With SevenNet-l3i5 (machine-learned potential), we obtain for HfWTi2Si4 (Pm, No. 6) a frequency of the lowest Γ-point optical mode (negative values denote imaginary frequencies) of 105.0 cm^-1.
Calculations on MoCoAl (P31m, No. 157) with DFT (PBE) yield an electronic density of states near the Fermi level (within about 0.2 eV) of 0.857 states/eV per atom.
With PET-OMAD-S (machine-learned potential), we obtain for BaAu2Se2 (I4/mmm, No. 139) an incompressibility of 66 GPa.
Calculations on WVO4 (Cmmm, No. 65) (alternating spin-up and spin-down (001) planes) with DFT (PBEsol) (remark: doubtful: it includes the strain energy of another functional's geometry) yield an energy relative to the ferromagnetically initialized configuration of -35.65 meV per V atom.
Calculations on SrNaInHg (P4/nmm, No. 129) with DFT (PBE) yield an electronic density of states near the Fermi level (within about 0.2 eV) of 0.636 states/eV per atom.
With DFT (r2SCAN), we obtain for Ti2GeSi3 (C2, No. 5) an electronic density of states near the Fermi level (within about 0.2 eV) of 0.346 states/eV per atom.
With PBE0@PBE, we obtain for Zn2Cd4SeTe5 (Pmm2, No. 25) (biaxial ε∥ = +2.4%, (010) plane) a calculated E_gap of 1.84 eV.
Calculations on SnSiC2 (P63mc) with DFT (r2SCAN) yield a heat of formation of 0.34 eV per atom.
Calculations on BaSrCuO3 (Imm2, No. 44) with SevenNet-l3i5 (machine-learned potential) yield an atomic volume of 16.3 Å^3/atom.
With DFT (r2SCAN), we obtain for Y2GaAlAs4 (Cm, No. 8) a calculated E_gap of 0.80 eV.
Calculations on CePbGa2O6 (R32, No. 155) (uniaxially strained by -1.5% along [0001]) with DFT (PBE) yield a lattice parameter a of 5.601 Å, a unit cell dimension c of 13.26 Å, a calculated density of 8.059 g/cc, an average nearest-neighbor distance ⟨dNN⟩ of 2.072 Å, a shortest center-to-vertex distance in the Ga coordination polyhedron of 1.978 Å and a longest Ga–neighbour distance in the first coordination sphere of 2.049 Å.
Calculations on Pb2CdAs2 (Cmc2_1, No. 36) ([100]–[001] shear strain: +4.5%) with TPSS yield an average electron effective mass of 0.36 m_0.
With DFT (PBEsol), we obtain for In4Ga2NAs5 (C2) an atomic volume of 23.7 Å^3/atom.
Calculations on WMoS2Se2 (P-6m2, No. 187) with DFT-LDA yield an average electron effective mass of 0.49 m_0.
Calculations on Ga2AlP2As (P3m1, No. 156) (constrained to the In2AlP2As lattice) with DFT (PBE) yield an average nearest-neighbor distance ⟨dNN⟩ of 2.530 Å and an avg. NN distance at the Ga site (4 neighbors) of 2.545 Å.
Calculations on ScAlN2 (P4/mmm, No. 123) with hybrid DFT (HSE06) yield a calculated direct gap Eg,dir of 1.845 eV.
With WC, we obtain for ScInN2 (I4_1/amd, No. 141) (remark: doubtful: it includes the strain energy of another functional's geometry) a total energy with respect to the R-3m structure of 24.76 meV per atom.
With DFT (PBE), we obtain for WTaGeSi3 (P4mm, No. 99) ([100]–[001] shear strain: +6.75%) (remark: doubtful: it includes the strain energy of another functional's geometry) a strain energy of 41.34 meV per atom.
With PET-OMAD-S (machine-learned potential), we obtain for Ga2NP (P3m1) a frequency of the lowest Γ-point optical mode (negative values denote imaginary frequencies) of 90.27 cm^-1.
With DFT-LDA, we obtain for CoNiB2 (P21/m) an electronic density of states near the Fermi level (within about 0.2 eV) of 0.471 states/eV per atom.
With DFT (PBE), we obtain for a 2D sheet of GeBiSbTe4 (+2% in-plane biaxial strain) (remark: doubtful) a conduction band minimum below the vacuum level of 4.62 eV.
Calculations on Sb4PO4Cl (C2/m, No. 12) with DFT (PBE) yield a heat of formation of -0.84 eV per atom.
Calculations on SnSiO4 (P2, No. 3) (uniaxially strained by -1.5% along [100]) with DFT (PBEsol) yield an average electron effective mass of 0.47 m_0.
When unstrained WS2 (R3m) is measured, the volume is 17.74 Å³/atom (diffraction). With PBE+D3(BJ), we obtain for 3R-WS2 (R3m, No. 160) (biaxial ε∥ = -3%, (0001) plane) an atomic volume of 16.6 Å^3/atom.
Calculations on L21 LuAu2In with DFT (PBE) yield a frequency of the lowest Γ-point optical mode (negative values denote imaginary frequencies) of 68.86 cm^-1.
With DFT (PBE), we obtain for CoAl3 (Pm-3m, No. 221) (uniaxially strained by +3% along [111]) an atomic volume of 13.8 Å^3/atom.
With DFT-LDA, we obtain for ZnSnN2 (P-6m2, No. 187) an atomic volume of 12.5 Å^3/atom.
Calculations on ZnAl2S2Se2 (Cmm2) with DFT-LDA yield an incompressibility of 56 GPa.
With PBE+D3, we obtain for In2Ga2AlP5 (R3m) (at 1.5 GPa) an average electron effective mass of 0.10 m_0.
With vdW-DF-cx, we obtain for MoSTe (R3m) (+1.2% biaxial strain in the (0001) plane) a calculated E_gap of 0.39 eV.
With LAK, we obtain for Cs2CdPbBr6 (Fm-3m, No. 225) (+2% (001) biaxial strain, out-of-plane dimension fixed) a hole effective mass (harmonic mean over directions) of 0.558 m_0.
Measurements on unstrained K2SnBr6 (phase not stated) find a density of 3.783 g/cm³. Calculations on tetragonal K2SnBr6 (uniaxially strained by -1% along [100]) with DFT (PBE) yield a unit cell dimension c of 11.26 Å, a calculated density of 3.531 g/cc, an average nearest-neighbor distance ⟨dNN⟩ of 2.842 Å, a shortest center-to-vertex distance in the K coordination polyhedron of 3.504 Å, a longest K–neighbour distance in the first coordination sphere of 3.782 Å and an average transverse strain of 0.267 %.